Calculated properties

r²SCAN run on CeCd(AsO4)2 (I-4m2, no. 119) finished: energy difference between the first and second conduction bands = 0.00 eV, hole mass = 3.7 mₑ, hole density-of-states effective mass = 9.9 mₑ, effective density of states in the valence band at room temperature = 7.8e+20 per cm³, VB1–VB2 splitting = 0.03 eV
r²SCAN run on La3Pt4Sn4 (Immm, no. 71) finished: real dielectric function ε1(633 nm) = 0.80, ε″(633 nm) = 19
r²SCAN+rVV10 run on Pt2GeO6 (C2/m, no. 12) finished: me* (30° from [101]) = 0.60 mₑ, me*[010] = 1.2 mₑ, me* (11° from [10−1]) = 1.8 mₑ
r²SCAN run on Zr4InGaN2 (P-6m2, no. 187) finished: absolute value of eQV_zz/h at the gallium nucleus = 65.1 MHz, position of the highest-frequency peak in the gallium NQR spectrum = 32.5 MHz, Vzz(N) = -0.15 ×10²¹ V/m², electric field gradient asymmetry η at the nitrogen nucleus = 0.00, absolute value of eQV_zz/h at the nitrogen nucleus = 0.073 MHz, position of the highest-frequency peak in the nitrogen NQR spectrum = 0.055 MHz
r²SCAN run on Pd2Zn3 (R-3m, no. 166) finished: minimum palladium–zinc bond distance d_min = 2.58 Å
r²SCAN+rVV10 run on K(O2)F2 (C2/m, no. 12) finished: maximum sphere-projected spin moment = 0.31 Bohr magnetons
r²SCAN run on Y2IrSi2 (P4/mbm, no. 127) finished: real dielectric function ε1(633 nm) = 11, ε″(633 nm) = 13
r²SCAN+U run on NaTiO2 (C2/m, no. 12) finished: second-order elastic constant C11 = 294 GPa, second-order elastic constant C12 = 100 GPa, second-order elastic constant C13 = 47.8 GPa, second-order elastic constant C22 = 172 GPa, second-order elastic constant C23 = 52.8 GPa, second-order elastic constant C33 = 194 GPa
r²SCAN+U run on K3CdMn2F9 (P-3m1, no. 164) finished: minimum manganese–fluorine bond distance d_min = 2.09 Å, minimum cadmium–fluorine bond distance d_min = 2.20 Å, minimum potassium–fluorine bond distance d_min = 2.99 Å
r²SCAN run on Ti6C2O3N (C2/m, no. 12) finished: perceptual lightness L* = 83, a* = -4, CIELAB b* (+ yellow, − blue) = 12, C* (CIELAB color) = 13
r²SCAN run on TiN (P63/mmc, no. 194) finished: volume per atom = 11.1 Å³/atom; vs experiment: TiN (Fm-3m): volume = 9.49 Å³/atom (diffraction)
r²SCAN run on CaFeAl3 (Pm-3m, no. 221) finished: average partial charge on calcium by Bader partitioning = 1.31 e, average partial charge on iron by Bader partitioning = -4.65 e, average partial charge on aluminum by Bader partitioning = 1.12 e